Task: estimate the DFT-HSE06 result for Pb3GeS4 [Pmn21, #31].
Answer: computed lowest direct bandgap 1.26 eV

Q: What does DFT-HSE06 give for FeCaTeO6 [C2, #5]?
A: The computed lowest direct bandgap is 2.20 eV.

Task: estimate the DFT-HSE06 result for SnGaNaS4 [I-4, #82].
Answer: computed lowest direct bandgap 3.50 eV, ρ 3.05 g cm⁻³ and formation energy with respect to competing phases 25 meV/atom
When SnGaNaS4 (cubic) is measured, the density is 3.069 g/cm³ (X-ray density).

Task: estimate the DFT-HSE06 result for Ba3Si2B6O16 [P-1, #2].
Answer: computed lowest direct bandgap 7.54 eV

Q: What does DFT-HSE06 give for HfMgN2 [I41/amd, #141]?
A: The computed lowest direct bandgap is 1.78 eV and the computed band gap in the presence of spin-orbit coupling is 1.72 eV.

Task: estimate the DFT-HSE06 result for Mg3Se2S [Cc, #9].
Answer: computed lowest direct bandgap 3.80 eV, ρ 2.90 g cm⁻³ and formation energy with respect to competing phases 15 meV/atom

Q: What does DFT-HSE06 give for ordered Zr0.75Ti0.25O2 [I-42m, #121]?
A: The computed lowest direct bandgap is 5.22 eV and the computed band gap in the presence of spin-orbit coupling is 5.12 eV.

Task: estimate the DFT-HSE06 result for Ba3BO3As [P63/mmc, #194].
Answer: computed lowest direct bandgap 2.47 eV

Task: estimate the DFT-HSE06 result for Ga2Zn4O7 [P63/mmc, #194].
Answer: computed lowest direct bandgap 2.78 eV

Q: What does DFT-HSE06 give for trigonal yttrium oxide sulfide?
A: The computed lowest direct bandgap is 4.41 eV.

Task: estimate the DFT-HSE06 result for PdS (palladium(II) sulfide) [P42/mmc, #131].
Answer: computed lowest direct bandgap 1.06 eV and computed band gap in the presence of spin-orbit coupling 0.99 eV
In experiments on PdS (P42/m), the band gap is 1.6 eV and the band gap is 1.6 eV (approximate, n-type).

Task: estimate the r2SCAN0 result for TiHf2O6 [P21/c, #14].
Answer: computed lowest direct bandgap 5.82 eV, ρ 8.44 g cm⁻³ and formation energy with respect to competing phases 27 meV/atom

Q: What does DFT-r2SCAN give for Ga2MgSiN4 [Pmn21, #31]?
A: The computed lowest direct bandgap is 3.67 eV.

Q: What does DFT-HSE06 give for Cu2FeGeSe4 [I-42m]?
A: The computed lowest direct bandgap is 1.44 eV and the computed band gap in the presence of spin-orbit coupling is 1.24 eV.

Q: What does DFT-HSE06 give for melilite-type ZnSr2Ge2OS6?
A: The computed lowest direct bandgap is 3.64 eV.
When ZnSr2Ge2OS6 (P-421m) is measured, the band gap is 3.3 eV (powder, 295 K, diffuse reflectance).

Task: estimate the DFT-r2SCAN result for InHgCuTe3 [C2221, #20].
Answer: computed lowest direct bandgap 0.09 eV

Task: estimate the r2SCAN0 result for Cd2CuF5 [Cmcm, #63].
Answer: computed lowest direct bandgap 2.75 eV, ρ 5.20 g cm⁻³ and formation energy with respect to competing phases 232 meV/atom

Task: estimate the DFT-HSE06 result for NaHgCl3 (sodium trichloromercurate) [Pnma, #62].
Answer: computed lowest direct bandgap 4.11 eV

Task: estimate the DFT-r2SCAN result for ordered PbZr0.5Ti0.5O3 [P4mm, #99].
Answer: computed lowest direct bandgap 3.38 eV

Task: estimate the HSE06+D3 result for CuZnAuSiTe4 [I-4].
Answer: computed lowest direct bandgap 0.92 eV, ρ 6.72 g cm⁻³ and formation energy with respect to competing phases 38 meV/atom

Task: estimate the DFT-HSE06 result for CdCuCsS2 [Cmme, #67].
Answer: computed lowest direct bandgap 3.43 eV, ρ 4.42 g cm⁻³ and formation energy with respect to competing phases 6 meV/atom

Q: What does DFT-HSE06 give for VCa3N3 [Cmcm, #63]?
A: The computed lowest direct bandgap is 1.88 eV.

Q: What does DFT-HSE06 give for ZrGeTe4 [Cmc21, #36]?
A: The computed lowest direct bandgap is 0.76 eV.

Task: estimate the DFT-HSE06 result for CrPS3 [C2/m].
Answer: computed lowest direct bandgap 0.77 eV